First-principles data

Experimentally, La2CoMnO6 (P21/c) has a highest zone-centre phonon of 642 cm⁻¹ (polycrystal, 295 K, Raman). Calculations on rhombohedral La₂CoMnO₆ with SevenNet-0 (machine-learned potential) (remark: without LO-TO splitting) yield a highest zone-center phonon frequency of 489 cm-1.